Calculated properties

Compound & Symmetry & Case & Functional & Remark & Calculated widest band gap in the vicinity of the Fermi level [eV] & Calculated gap between the highest occupied and lowest unoccupied levels [eV] & expt. \\
\hline
scandium tantalate & Cmmm, no. 65 & subjected to -3% equibiaxial strain parallel to (100), a {110} plane of the underlying tetragonal lattice & PBEsol & - & 2.445 & 2.445 & - \\
spinel MgIn2O4 & Fd-3m & - & WC & - & 1.897 & 1.897 & - \\
ordered InSe0.25S0.75 & Pm, no. 6 & I_S defect (site 1 of 3), 1-in-12 replacement & PBEsol & doubtful: the k-points may have missed a band edge, or a crossing of bands & 0.380 & 0.000 & - \\
wolframite indium tantalate & - & Vac_O⁰ defect (next to 1 In and 2 Ta), 24-atom supercell & PBEsol & - & 2.114 & 2.114 & - \\
ordered In0.5Ga0.5S & P-6m2, no. 187 & - & PBE0 & - & 2.581 & 2.581 & - \\
ordered Cd0.2Mg0.8S & Cm, no. 8 & Vac_S⁰ defect (site 4 of 5), 30-atom supercell & HSE06@PBE & - & 2.994 & 2.994 & - \\
GaAlO3 & R3c & neutral O vacancy, 40-atom cell & PBE0 & - & 4.974 & 4.974 & GaAlO3 (alloy, R-3c): band gap = 6.45 eV (film, XPS energy-loss onset) \\
MgZnO2 & P3m1 & under +2.4% of biaxial strain in the (0001) plane & HSE06@PBE & - & 3.422 & 3.422 & MgZnO2 (alloy, P63mc): band gap = 4.5 eV (film) \\